First-principles data

With r2SCAN+SOC, we obtain for AlRhIrMg (110) (F-43m) (10.7 Å thin film) a calculated bandgap of 0.00 eV.
With r²SCAN, we obtain for Cd3S2Te (P3m1) a calculated bandgap of 0.33 eV.
Calculations on InAu2Pr (Fm-3m) with HSE yield a calculated bandgap of 0.00 eV.
Calculations on YSI (Pmmn) with HSE06+D3 yield a calculated bandgap of 3.67 eV.
With optB88-vdW, we obtain for RuPt2 (I4/mmm) a calculated bandgap of 0.00 eV.
With HSE06+D3(BJ), we obtain for germanium phosphide (GeP) (R3m) (remark: doubtful) a calculated bandgap of 0.39 eV. Measurements on GeP (C2/m) find a band gap of 0.9 eV.
Calculations on InIr4Sc5 (110) (P4/mmm) (6.6 Å thin film) with HSE yield a calculated bandgap of 0.00 eV.
With HSE, we obtain for Ni5Co (101) (P4/mmm) (7.1 Å thin film) a calculated bandgap of 0.00 eV.
Calculations on Rh5Cr (010) (Cmmm) (11.2 Å thin film) with r2SCAN+rVV10 yield a calculated bandgap of 0.00 eV.
With GGA-PBEsol, we obtain for BeCd2ZnTe4 (Cm) a calculated bandgap of 1.00 eV.
Calculations on PdBaO3 (100) (C2/m) (4.9 Å thin film) with PBEsol+DMFT yield a calculated bandgap of 2.35 eV.
With HSE, we obtain for AlZn2Cu (I4/mmm) a calculated bandgap of 0.00 eV.
With HSE, we obtain for a (10-10) slab of Sn2MnY6 (approximately 14 Å thick, indexed in the ordered unit cell, with Pb on the outermost Sn sites) a calculated bandgap of 0.00 eV.
Calculations on ReMo2S4Se2 (Cm) with optB88-vdW yield a calculated bandgap of 0.00 eV.
With HSE, we obtain for a (110) slab of Ga2NP (~9 Å thick, indexed on the ordered crystal's axes) a calculated bandgap of 2.29 eV.
With HISS, we obtain for SnMnTl2Cl6 (11-20) (R-3) (11.1 Å thin film) (remark: not the ground state) a calculated bandgap of 3.87 eV.
With MS-B86bl, we obtain for SnIrBaGe (100) (P4/nmm) (10.5 Å thin film) a calculated bandgap of 0.00 eV.
With HSE, we obtain for the (101) surface of Ru4FeGa5 (P4/mmm) (11.7 Å film) a calculated bandgap of 0.00 eV.
Calculations on the (100) surface of KMnTe2 (I-4m2) (6.4 Å film) with TM (remark: doubtful) yield a calculated bandgap of 0.00 eV.
With r²SCAN, we obtain for ordered PbSe0.75Te0.25 (P4/mmm) a calculated bandgap of 0.45 eV.
Calculations on Bi2CdBa2 (100) (Cmc21) (10.0 Å thin film) with HSE yield a calculated bandgap of 0.75 eV.
Calculations on Cu2Au3Ge (110) (P4/mmm) (4.4 Å thin film) with HSE yield a calculated bandgap of 0.00 eV.
Calculations on Rh5Zr4Mg (101) (P4/mmm) (12.7 Å thin film) with GGA-PBEsol yield a calculated bandgap of 0.00 eV.
Calculations on AgCs3O (P63/mmc) with RS-DDH yield a calculated bandgap of 2.65 eV.
Calculations on an isolated sheet of CoI3 (R-3) (3L) with GGA-PBEsol yield a calculated bandgap of 0.66 eV.
With HISS, we obtain for SnPbSSe (010) (Cm) (10.6 Å thin film) a calculated bandgap of 1.47 eV.
With GGA-PBEsol, we obtain for Nb2TaTiN4 (110) (P4mm) (10.8 Å thin film) a calculated bandgap of 0.00 eV.
With TPSSh, we obtain for ordered K0.25Li1.75O (P-43m) a calculated bandgap of 5.03 eV.
With MS1, we obtain for HfMgAs2 (11-20) (R-3m) (7.6 Å thin film) a calculated bandgap of 0.44 eV.
Calculations on B2 AuTm with GGA-PBEsol yield a calculated bandgap of 0.00 eV.
With r²SCAN, we obtain for the (10-10) surface of ScRu3Sn2 (P-3m1) (7.8 Å film) a calculated bandgap of 0.00 eV.
With HISS, we obtain for a sheet of Ta2CrS5Se (Cm) (1 layer) a calculated bandgap of 0.00 eV.